| Crystal | Space group | Case | Functional | Remark | Result | measured |
|---|---|---|---|---|---|---|
| HfMn2AsP | I4mm | - | vdW-DF3-opt1 | - | density of states within about 0.4 eV of the Fermi level 0.785 states/eV per atom | - |
| tungsten (W) | - | - | PBEsol | - | density of states within about 0.2 eV of the Fermi level 0.461 states/eV per atom; mean Fermi velocity 8.064 10⁵ m/s | - |
| carbon dioxide (CO2) | P4_2/mnm | at p = 4 GPa | SevenNet-0+D3(BJ) (machine-learned potential) | - | volume 11 Å³/atom | CO2 (Pa-3) at ambient pressure: volume = 14.82 Å³/atom (150 K, diffraction) |
| Ga2Al3B3P8 | P-6m2 | - | r2SCAN | - | calculated band gap 0.0 eV | - |
| CaNiSi2 | R-3m | - | PET-OMat-S (machine-learned potential) | - | lowest optical phonon at the zone centre (negative if imaginary) 120.6 cm⁻¹ | - |
| HfZrSnO6 | P3m1 | - | r2SCAN | - | lattice constant a 3.554 Å; lattice constant c 8.937 Å; density 8.229 g/cm³; mean distance to the nearest neighbour 2.185 Å | - |
| SiH8 | I-4m2 | at p = 1 GPa | PET-OMAD-S+D3(BJ) (machine-learned potential) | - | volume 8 Å³/atom | - |
| Zr4NbGa3 | I4/mmm | - | PBEsol+DMFT | - | largest lasting moment of a d shell in the paramagnet 0.000 μB; largest instantaneous moment of a d shell 1.660 μB; mass enhancement of the quasiparticles 1.010 | - |
| Sr3PbH2 | Cmcm | - | PBEsol | without LO-TO splitting | highest zone-center phonon 969 cm-1 | - |
| CaCu2O3 | Pmmn | - | PET-OMAD-S (machine-learned potential) | - | volume 12 Å³/atom | - |
| Hf2LiNi3Al2 | P3m1 | - | optPBE-vdW | - | density of states within about 0.2 eV of the Fermi level 0.625 states/eV per atom | - |
| ScNiO3 | Pnma | collinear AFM, moments changing sign from one (110) plane to the next | r2SCAN | - | magnetic moment 0.0 μB/atom | - |
| WC-type zirconium monotelluride | - | uniaxial strain ε = +1.5% along [1-100] | r2SCAN | - | volume 24 Å³/atom | unstrained ZrTe (P-6m2): volume = 23.68 Å³/atom (diffraction) |
| corundum-type gallium oxide | - | - | M06-SX | - | electron effective mass 0.25 m_e | Ga2O3 (alpha (corundum, rhombohedral), R-3c): electron mass = 0.316 m_e (film, along c, infrared ellipsometry) |
| Zn5CdSnO8 | Immm | - | WC | doubtful: it includes the strain energy of another functional's geometry | formation energy -1.3 eV/atom | - |
| Sn3Br2I4 | P-3m1 | at 6 GPa | rev-vdW-DF2 | - | volume 31 Å³/atom | - |